DFT results

Calculations on CuTe2I (P21/c, No. 14) (+4.5% shear deformation between [001] and [010]) with PBEsol+D3(BJ) yield a theoretical band gap of 0.67 eV. In the lab, unstrained CuTe2I (P21/c) shows an optical gap of 1.2 eV (single crystal, 298 K, spectral reflectance).
Calculations on Sr2CuFeF9 (P21, No. 4) with DFT (r2SCAN) yield a magnetic moment of 0.31 μB per atom.
With PET-OMat-S (machine-learned potential), we obtain for CuHfTiAs3 (Pmm2, No. 25) a lowest optical phonon at the zone centre (negative if imaginary) of 65.20 cm⁻¹.
With DFT-PBE, we obtain for ordered PbS0.5Se0.5 (P21/m, No. 11) (+2.4% [001] uniaxial strain) a lattice constant a of 10.54 Å, a lattice constant b of 4.289 Å, a lattice constant c of 10.84 Å, a density of 7.579 g/cm³, a mean distance to the nearest neighbour of 3.034 Å and a shortest distance from Pb to its first shell of neighbours of 2.999 Å.
With DFT-PBEsol, we obtain for Cu3In2AlO6 (P-3m1, No. 164) a lattice constant a of 3.150 Å, a lattice constant c of 17.34 Å, a density of 6.056 g/cm³ and a mean distance to the nearest neighbour of 1.901 Å.
Calculations on CdZnS2 (P3m1) (-2% biaxial strain in the (11-20) plane) with Stillinger-Weber (force field) yield a volume of 21.6 Å³ per atom.
With SCAN, we obtain for SrAl2TiO6 (P4/mmm, No. 123) a theoretical smallest direct gap of 1.005 eV.
Calculations on Sc2H3P3O9 (P63/m, No. 176) (under biaxial strain of +2.4% in the (0001) plane) with SevenNet-0 (machine-learned potential) (remark: without LO-TO splitting) yield a highest zone-center phonon of 2314 cm⁻¹.
Calculations on TlFeO3 (R-3c, No. 167) with DFT-PBE yield a lattice constant a of 5.444 Å, a lattice constant c of 13.27 Å, a density of 9.019 g/cm³, a mean distance to the nearest neighbour of 2.033 Å, a shortest distance from O to its first shell of neighbours of 1.979 Å and a longest distance from O to its first shell of neighbours of 1.979 Å.
With PET-OMAD-S (machine-learned potential), we obtain for ZrTi4Nb3N8 (R3m, No. 160) an elastic constant C44 of 189.2 GPa, a Poisson's ratio (Hill average) of 0.274, a longitudinal speed of sound in a polycrystal of 8.110 km/s, a transverse speed of sound in a polycrystal of 4.523 km/s and an elastic Debye temperature of 694.4 K.
Calculations on PtFe (R-3m, No. 166) (under biaxial strain of -1% in the (0001) plane) with DFT (r2SCAN) (remark: not the ground state) yield a density of states within about 0.4 eV of the Fermi level of 0.838 states/eV per atom and a largest spin moment on one atom of 2.987 μB. When unstrained PtFe (P4/mmm) is measured, the ordered moment is 2.8 μB (for Fe).
Calculations on titanium dioxide(B) with DFT (r2SCAN) yield a shear modulus (Hill average) of 67.58 GPa, a Young's modulus (Hill average) of 182.2 GPa, a Poisson's ratio (Hill average) of 0.348, a longitudinal speed of sound in a polycrystal of 8.833 km/s and a transverse speed of sound in a polycrystal of 4.264 km/s. Measurements on TiO2 (P42/mnm) find a shear modulus of 111.6 GPa (Hill average of measured elastic constants). Measurements on TiO2 (phase not stated) find a Poisson's ratio of 0.28 (polycrystal, 298 K) and a transverse speed of sound of 5.13 km/s (298 K). Measurements on TiO2 (rutile, P42/mnm) find a Young's modulus of 290 GPa and a longitudinal speed of sound of 9.2 km/s (single crystal, 298 K, Hill average from single-crystal constants, Brillouin scattering).
Calculations on ScIn4GaN6 (P3m1) with DFT (LDA) yield a hole mass (harmonic mean over directions) of 0.294 m_e.
Calculations on AgAu4Sn (P-6m2, No. 187) with DFT-PBEsol yield a density of states within about 0.2 eV of the Fermi level of 0.230 states/eV per atom.
With DFT-PBEsol, we obtain for MnNiC2O6 (R-3) (remark: doubtful) an electron effective mass of 5.56 electron masses.
Calculations on face-centered cubic copper with SevenNet-0 (machine-learned potential) yield a shear modulus (Hill average) of 37.86 GPa, a Young's modulus (Hill average) of 104.4 GPa, an elastic constant C11 of 175.8 GPa, an elastic constant C12 of 126.6 GPa and an elastic constant C44 of 50.51 GPa. In experiments on it, the shear modulus is 48 GPa (polycrystal, 293 K), the Young's modulus is 117 GPa (bulk material), the C11 is 170 GPa (fcc, single crystal, 298 K), the C12 is 123 GPa (fcc, single crystal, 298 K) and the C44 is 75.4 GPa (fcc).
With MACE-MPA-0 (machine-learned potential), we obtain for Sc2GaP3 (P-6m2, No. 187) a formation energy of -0.85 eV per atom.
Calculations on gamma-germanium nitride (Fd-3m, No. 227) with DFT-PBE yield a lattice constant a of 8.320 Å, a density of 6.318 g/cm³, a mean distance to the nearest neighbour of 1.948 Å, a shortest distance from Ge to its first shell of neighbours of 1.922 Å and a longest distance from Ge to its first shell of neighbours of 2.013 Å. Experimentally, it has a = 8.213 Å (γ, spinel) and a density of 6.57 g/cm³ (γ, spinel).
Calculations on GeInSbSe4 (I-4m2, No. 119) (keeping the GeBiSbSe4 lattice) with DFT-PBEsol yield a mean distance to the nearest neighbour of 2.812 Å and a mean distance from the In site to its 6 nearest neighbours of 2.838 Å.
With rev-vdW-DF2, we obtain for Ge2SiC (P-6m2) (at 6 GPa) a lattice constant a of 3.744 Å, a lattice constant c of 5.433 Å, a density of 4.666 g/cm³, a mean distance to the nearest neighbour of 2.162 Å, a shortest distance from Ge to its first shell of neighbours of 2.162 Å and a longest distance from Ge to its first shell of neighbours of 2.162 Å.
With DFT-PBE, we obtain for ordered W0.5Mo0.5 (Cmmm, No. 65) a lattice constant a of 3.172 Å, a lattice constant b of 4.492 Å, a lattice constant c of 13.45 Å, a density of 14.54 g/cm³, a mean distance to the nearest neighbour of 2.741 Å and a shortest distance from Mo to its first shell of neighbours of 2.736 Å.
Calculations on NbW2MoS8 (Pmm2) with GFN1-xTB (tight binding) yield a density of states within about 0.4 eV of the Fermi level of 0.297 states/eV per atom.
With DFT (LDA), we obtain for Sc2InAl3N6 (Amm2, No. 38) (remark: doubtful) an electron effective mass of 0.31 electron masses.
With DFT-PBEsol, we obtain for In5Al2NAs6 (Imm2, No. 44) a volume of 24.4 Å³ per atom.